1. RbLiHgF6 (#149), neutral Li_i center, 27-atom cell, from the pure elements: DFT (PBEsol) E_form -5.9 eV
2. Al7As4Sb3 (#44), neutral Al_As center (site 2 of 2), 28-atom cell, from the pure elements: r2SCAN meta-GGA (remark: doubtful) E_form 3.7 eV
3. FeCo6Ge (#187): r2SCAN meta-GGA DOS within ~0.4 eV of EF 0.957 states/eV per atom, spin polarisation near the Fermi level -68.00 %, maximum atom-resolved spin moment 2.923 μ_B
4. Pt5Sn2 (#123), Pd_Pt center (12-fold site), 1 in 20: DFT (PBEsol) ΔE_sub -0.3 eV
5. NiAl7 (#225): HSE06 hybrid DFT DOS within ~0.4 eV of EF 0.353 states/eV per atom
6. ScAgSn (#187): vdW-DF DOS within ~0.2 eV of EF 0.579 states/eV per atom, average band velocity magnitude at EF 4.334 10⁵ m/s
7. Sr2ZnWO6 (I4/m), (100) surface, 11.1 Å film: HSE06 hybrid DFT calculated lowest direct bandgap 4.048 eV
8. Ca2Nb2O7 (#227), Sn_Nb center, 1 in 8: DFT (PBEsol) calculated widest band gap in the vicinity of the Fermi level 2.615 eV, calculated occupied-unoccupied gap 0.000 eV [expt.: undoped Ca2Nb2O7 (phase not stated): band gap = 4.3 eV (powder)]
9. BaScAuTe3 (#63): PET-MAD-S 1.6 (machine-learned potential) (remark: without LO-TO splitting) highest Γ-point phonon frequency 206 1/cm
10. Sn3S5Se (#157): HSE06+D3 electron band mass 0.43 m_0
11. YZn2Al2 (#139): GAM formation energy from the elements -0.1 eV/atom
12. NiGaSn (#216), In_Ga center, 1 in 8: DFT-LDA DOS within ~0.4 eV of EF 0.376 states/eV per atom
13. ordered MnP0.5As0.5 (#31): DFT (PBEsol) unit cell dimension a 3.221 Å, unit-cell parameter b 5.290 Å, cell length c 5.870 Å
14. Th3Pt4 (#148), neutral V_Pt center (site 2 of 3), 28-atom cell: r2SCAN meta-GGA average outward movement of the atoms coordinating the defect site -0.054 Å, max. displacement of host atoms 0.530 Å
15. rutile SnO2 (P42/mnm), Te substituting for Sn, 1 in 8: HSE06 hybrid DFT ΔE_sub 3.5 eV
16. Hf2CBi(11-20) surface (#194), 8.5 Å film: HSE12s work function φ 4.1 eV
17. TaMoTe4 (Pmn21), sheet, 1 layer: MS-PBEl (remark: doubtful) work function φ 4.8 eV
18. keithconnite (Pd20Te7), Cu_Pd center (site 3 of 4), 1 in 20: MACE-MPA-0 (machine-learned potential) ΔE_sub 0.5 eV
19. SrCaIr3Rh (R3m): r2SCAN meta-GGA formation energy from the elements -0.4 eV/atom
20. Co6AgCu7 (#38), Pt_Co center (site 3 of 6), 16.7% Pt: DFT (PBEsol) unit cell dimension a 4.111 Å, unit-cell parameter b 2.561 Å, cell length c 31.25 Å, doped-site bond distance d_avg, averaged over the 12 nearest neighbours 2.619 Å, lattice volume change on a per-atom basis 3.512 %
21. CdSnP2 chalcopyrite, F_P center, 1 in 16: HSE06 hybrid DFT calculated widest band gap in the vicinity of the Fermi level 1.192 eV, calculated occupied-unoccupied gap 1.192 eV [expt.: undoped CdSnP2 (chalcopyrite, I-42d): band gap = 1.17 eV (direct, lowest interband transition A)]
22. IrSn2Pb2 (Pnc2): LAK calculated energy gap 0.0 eV
23. SrY2Ag2Al7 (C2/m): SOGGA DOS within ~0.4 eV of EF 0.418 states/eV per atom
24. K2In2AsP (#2): r2SCAN meta-GGA formation energy from the elements -0.6 eV/atom
25. Cs3SnPSe7 (#2), neutral V_Se center (site 4 of 7), 24-atom cell, from the pure elements: MACE-MPA-0+D3(BJ) (machine-learned potential) E_form 0.6 eV
26. Ca3InN3 (Cmcm), neutral N interstitial, 28-atom cell: r2SCAN meta-GGA calculated widest band gap in the vicinity of the Fermi level 0.303 eV, calculated occupied-unoccupied gap 0.303 eV
27. ordered SnS0.2Se0.8(1 1 0) surface (#12), 7.9 Å film: PET-MAD-S 1.6 (machine-learned potential) (remark: doubtful: the cell, or its vacuum, may be too small for this result) surface energy 0.3 J m-2
28. Zr2TiSn2Se10 (#156), neutral Sn_Zr center (site 1 of 2), 45-atom cell, from the pure elements: BEEF-vdW (remark: doubtful: it includes the strain energy of another functional's geometry) E_form 3.7 eV
29. Ir4Cu (#87), Ag_Ir center, 6.25% Ag: rMS-RPBEl DOS within ~0.4 eV of EF 0.910 states/eV per atom
30. ordered Rb0.5K0.5TlCl2 (P2/m), neutral K antisite on the Rb site, 32-site supercell, all Δμ = 0 relative to the elemental phases: HSE06 hybrid DFT E_form 0.0 eV
31. Sn6AsTe3S2(0 1 0) surface (#12), 6.4 Å film: DFT (PBEsol) work function φ 4.4 eV
32. Rb2TeCl6 (I4/m): HSE06 hybrid DFT average volume per atom 32 Å^3/atom [expt.: Rb2TeCl6 (Fm-3m): volume = 29.77 Å³/atom (diffraction)]